DFT results

compound; symmetry; method; result; experiment
CrAg3S4; P-43m; r2SCAN meta-GGA; "density 3.843 g/cm^3; mean nearest-neighbour (NN) spacing 2.323 Å; a 6.016 Å; average of the 4 shortest interatomic distances from the S site 2.431 Å"; -
Ga2SbTe4; I4/m; r2SCAN meta-GGA; "density 5.569 g/cm^3; mean nearest-neighbour (NN) spacing 2.712 Å; a 8.209 Å; c-axis length 6.828 Å; average distance from Te to its 2 nearest neighbors 2.650 Å"; -
MgPdAgIn intermetallic; F-43m; r2SCAN meta-GGA; "density 8.359 g/cm^3; mean nearest-neighbour (NN) spacing 2.836 Å; a 6.549 Å; average of the 8 shortest interatomic distances from the Pd site 2.836 Å"; -
BaAgBi intermetallic; P63/mmc; r2SCAN meta-GGA; "density 7.503 g/cm^3; mean nearest-neighbour (NN) spacing 3.154 Å; a 4.983 Å; c-axis length 9.347 Å; average of the 14 shortest interatomic distances from the Ba site 3.845 Å"; a = 4.953, c = 9.146 Å (diffraction)
CoAgSn4 intermetallic; P4/mmm; r2SCAN meta-GGA; "density 7.952 g/cm^3; mean nearest-neighbour (NN) spacing 2.733 Å; a 4.465 Å; c-axis length 6.721 Å; average of the 8 shortest interatomic distances from the Ag site 2.894 Å"; -
W2VC2Si; Amm2; r2SCAN meta-GGA; "density 11.01 g/cm^3; mean nearest-neighbour (NN) spacing 2.208 Å; a 2.811 Å; lattice constant b 2.899 Å; c-axis length 17.42 Å; average of the 2 shortest interatomic distances from the V site 2.063 Å"; -
Gd3CoSn intermetallic; Pm-3m; DFT (PBEsol); "density 8.357 g/cm^3; mean nearest-neighbour (NN) spacing 2.736 Å; a 5.053 Å; average of the 2 shortest interatomic distances from the Gd site 2.527 Å"; -
GeSe4Sn; Cmmm; r2SCAN meta-GGA; "density 5.438 g/cm^3; mean nearest-neighbour (NN) spacing 2.592 Å; a 8.938 Å; lattice constant b 8.974 Å; c-axis length 3.862 Å; average of the 3 shortest interatomic distances from the Se site 2.645 Å"; -
zirconium copper aluminum silicide (Zr3CuAl3Si2); P-62m; r2SCAN meta-GGA; "density 5.283 g/cm^3; mean nearest-neighbour (NN) spacing 2.581 Å; a 6.737 Å; c-axis length 3.793 Å; average of the 9 shortest interatomic distances from the Si site 2.734 Å"; -
sodium lanthanum tantalum sulfide (NaLa2TaS6); P21/c; r2SCAN meta-GGA; "density 4.854 g/cm^3; mean nearest-neighbour (NN) spacing 2.553 Å; a 6.561 Å; lattice constant b 7.338 Å; c-axis length 11.49 Å; lattice angle β of the conventional cell 123.6 deg"; -
B2 CoGa; -; r2SCAN meta-GGA; "density 9.287 g/cm^3; mean nearest-neighbour (NN) spacing 2.463 Å; a 2.844 Å; average of the 8 shortest interatomic distances from the Ga site 2.463 Å"; a = 2.86 Å (B2)
LuScS2F2; Imma; HSE06 hybrid DFT; "density 6.104 g/cm^3; mean nearest-neighbour (NN) spacing 2.477 Å; a 5.118 Å; lattice constant b 5.125 Å; c-axis length 13.36 Å; average distance from Sc to its 4 nearest neighbors 2.366 Å"; -
Cu3ZnGa2; P4/mmm; r2SCAN meta-GGA; "density 8.407 g/cm^3; mean nearest-neighbour (NN) spacing 2.568 Å; a 3.064 Å; c-axis length 8.319 Å; average of the 8 shortest interatomic distances from the Cu site 2.572 Å"; -
TaNbMo3 intermetallic; I4mm; r2SCAN meta-GGA; "density 11.34 g/cm^3; mean nearest-neighbour (NN) spacing 2.746 Å; a 3.198 Å; c-axis length 16.09 Å; average of the 8 shortest interatomic distances from the Nb site 2.791 Å"; -
BaNbO6Sb; Cm; r2SCAN meta-GGA; "density 5.201 g/cm^3; mean nearest-neighbour (NN) spacing 1.986 Å; a 10.07 Å; lattice constant b 3.952 Å; c-axis length 7.886 Å; lattice angle β of the conventional cell 114.2 deg"; -
Ba3S2Se; P-3m1; DFT (PBEsol); "density 4.682 g/cm^3; mean nearest-neighbour (NN) spacing 3.189 Å; a 4.526 Å; c-axis length 11.10 Å; average of the 6 shortest interatomic distances from the Ba site 3.202 Å"; -
yttrium platinum boride (YPt6B2); P6/mmm; r2SCAN meta-GGA; "density 14.46 g/cm^3; mean nearest-neighbour (NN) spacing 2.237 Å; a 5.549 Å; c-axis length 5.516 Å; average of the 12 shortest interatomic distances from the Y site 3.086 Å"; -
OSZn2; Pm; HSE06 hybrid DFT; "density 4.788 g/cm^3; mean nearest-neighbour (NN) spacing 2.083 Å; a 6.070 Å; lattice constant b 3.554 Å; c-axis length 8.863 Å; lattice angle β of the conventional cell 103.3 deg"; -
lanthanum gold zinc silicide (LaAuZn2Si); Imm2; r2SCAN meta-GGA; "density 8.490 g/cm^3; mean nearest-neighbour (NN) spacing 2.644 Å; a 4.268 Å; lattice constant b 4.300 Å; c-axis length 10.54 Å; average of the 5 shortest interatomic distances from the Si site 2.525 Å"; -
MgBe2SeS2; Cc; r2SCAN meta-GGA; "density 2.871 g/cm^3; mean nearest-neighbour (NN) spacing 2.180 Å; a 6.335 Å; lattice constant b 11.23 Å; c-axis length 6.356 Å; lattice angle β of the conventional cell 108.4 deg"; -
magnesium cadmium sulfide (MgCd5S6); R3; r2SCAN meta-GGA; "density 4.324 g/cm^3; mean nearest-neighbour (NN) spacing 2.506 Å; a 7.168 Å; c-axis length 20.16 Å; average of the 4 shortest interatomic distances from the S site 2.530 Å"; -
CsCl-type HgLu; -; DFT (PBEsol); "density 13.45 g/cm^3; mean nearest-neighbour (NN) spacing 3.111 Å; a 3.592 Å; average of the 8 shortest interatomic distances from the Lu site 3.111 Å"; a = 3.607 Å (CsCl type, 298 K)
Ag2BGaS4; I-4; r2SCAN meta-GGA; "density 4.700 g/cm^3; mean nearest-neighbour (NN) spacing 2.138 Å; a 5.605 Å; c-axis length 9.551 Å; average of the 4 shortest interatomic distances from the B site 1.939 Å"; -
Mo5Al intermetallic; Cmmm; r2SCAN meta-GGA; "density 9.089 g/cm^3; mean nearest-neighbour (NN) spacing 2.695 Å; a 4.401 Å; lattice constant b 13.19 Å; c-axis length 3.191 Å; average distance from the Mo site to its first coordination shell 2.873 Å"; -